Calculated properties

Mg4 Mo3 N8 W1 [Imm2] by PBEsol => mean atomic volume 9.6 Å3/atom
Br1 Co1 O1 [Pmmn] by rVV10 => mean atomic volume 15.9 Å3/atom
Mn3 Pd4 [C2/m] by PBEsol (remark: not the ground state) => calculated band-gap energy 0.00 eV
C2 Cs1 Cu1 [P4/mmm] by HSE06 => formation energy 0.23 eV per atom
N1 Ti1 Y3 [Pm$\bar{3}$m] by PBEsol => mass per unit volume 5.005 g/cm3, unit cell dimension a 4.777 Å
HfZrTi2N4 [R3m] by MACE-MPA-0 (machine-learned potential) => mean atomic volume 10.8 Å3/atom
iron telluride [Fm$\bar{3}$m] by PBEsol+SOC (remark: not the ground state) => net magnetization 1.33 μB/atom
K2 Mg1 P2 Rb2 [R$\bar{3}$m] by PET-OMat-S (machine-learned potential) => Hill shear modulus 8.05 GPa, Hill Young's modulus E$_H$ 20.20 GPa, C11 24.42 GPa, C12 9.81 GPa, C13 5.47 GPa, C33 33.73 GPa
Ga1 Re2 Ta1 [P4/mmm] by r2SCAN => formation energy -0.10 eV per atom
CB4Cl6O [R3m] by MACE-MPA-0+D3(BJ) (machine-learned potential) (remark: doubtful: it relaxed to a cell whose proportions differ from the given one's by over 8%) => wavenumber of the lowest-lying optical phonon at the Brillouin zone centre (negative if imaginary) -29.31 1/cm
Ni6CuGe [P-6m2], +3% uniaxial strain along [1-100], other dimensions held by r2SCAN => net magnetization 0.31 μB/atom
TlAlPo2 [I4/mcm] by M11-L => calculated smallest direct gap 1.198 eV
Al4 Ga1 N1 P4 [Imm2], +1% uniaxial strain along [001] by r2SCAN => unit cell dimension a 3.726 Å, cell length b 18.70 Å, unit-cell parameter c 5.248 Å, mass per unit volume 2.866 g/cm3, mean nearest-neighbour distance 2.189 Å, minimum distance from Ga to its nearest neighbors 2.176 Å
RhBi2 [C2/m] by PBEsol => density of states N(E) averaged over approximately E$_F$ ± 0.2 eV 0.552 states/eV per atom, Hill shear modulus 17.33 GPa, Hill Young's modulus E$_H$ 47.13 GPa, Poisson's ratio (Voigt–Reuss–Hill average) 0.360, polycrystalline longitudinal sound velocity 2.592 km s⁻¹, transverse elastic wave velocity in the polycrystal 1.212 km s⁻¹
LiAs3O8 [C2/m], +1.5% biaxial strain in the (001) plane by r2SCAN => unit cell dimension a 8.015 Å, cell length b 5.364 Å, unit-cell parameter c 6.581 Å, mass per unit volume 4.232 g/cm3, mean nearest-neighbour distance 1.726 Å, minimum distance from O to its nearest neighbors 1.622 Å
HfMn4Zn [F-43m] by r2SCAN => mean atomic volume 12.7 Å3/atom
Ca1 La2 Zn6 [P6/mmm] by MACE-MPA-0 (machine-learned potential) => formation energy -0.33 eV per atom
rhombohedral AgBiSe2 [R-3m], at 1.5 GPa by WC => median photon energy hν for optical transitions 2.206 eV
In3 Mg1 Sr2 [Cm] by r2SCAN => calculated band-gap energy 0.00 eV
NbAs [I41md], -2.25% uniaxial strain along [110], other dimensions held by BEEF-vdW => strain energy 11.17 meV atom⁻¹, axial stress under uniaxial loading (tensile positive) -8.947 GPa
Ge3 La1 Ru1 [I4mm] by LDA => density of states N(E) averaged over approximately E$_F$ ± 0.2 eV 0.402 states/eV per atom
Ru2 Ta1 Ti2 V2 Zr1 [P$\bar{4}$m2] by MS-PBEl => net magnetization 0.00 μB/atom
Bi1 Eu1 Li1 [P6$_3$/mmc], on the lattice of LiBaBi by HSE06 => max. atomic spin moment m$_s$ 6.744 μB
Al4 Hf2 Zr1 [I4/mmm] by SevenNet-0 (machine-learned potential) => C44 11.02 GPa, Poisson's ratio (Voigt–Reuss–Hill average) 0.389, polycrystalline longitudinal sound velocity 4.423 km s⁻¹, transverse elastic wave velocity in the polycrystal 1.886 km s⁻¹, θ$_D$ from elastic constants 237.0 K
Ba1 Ga2 O6 Pb1 [R$\bar{3}$] by B1WC => calculated smallest direct gap 3.922 eV
Al2 Ca2 In1 S8 V1 [P$\bar{4}$2m] by HSE06 => mean atomic volume 23.1 Å3/atom
Cu7 Sn3 [C2/m], +3% uniaxial strain along [001] by PBEsol => calculated band-gap energy 0.00 eV
Br1 Cl5 Tl2 V1 [I4mm] by HSE06 => max. atomic spin moment m$_s$ 1.239 μB
As1 Fe1 O6 Sr2 [I4/m], spins ferromagnetic by PBEsol => max. atomic spin moment m$_s$ 3.911 μB, Poisson's ratio (Voigt–Reuss–Hill average) 0.302, polycrystalline longitudinal sound velocity 6.802 km s⁻¹, transverse elastic wave velocity in the polycrystal 3.621 km s⁻¹, θ$_D$ from elastic constants 534.9 K
Magnéli phase Ti$_9$O$_{17}$, -1% biaxial strain in the (010) plane by HSE06 => calculated band-gap energy 0.00 eV
dry ice (carbon dioxide), at 4 GPa by SevenNet-l3i5+D3(BJ) (machine-learned potential) => mean atomic volume 10.3 Å3/atom [measured: CO2 (Pa-3) at ambient pressure: volume 14.82 Å³/atom (150 K, diffraction)]
Fe1 V1 [P4/mmm] by PBEsol+SOC => net magnetization 0.79 μB/atom [measured: Fe1 V1 (Pm-3m): net moment 0.41 μB/atom (roughly)]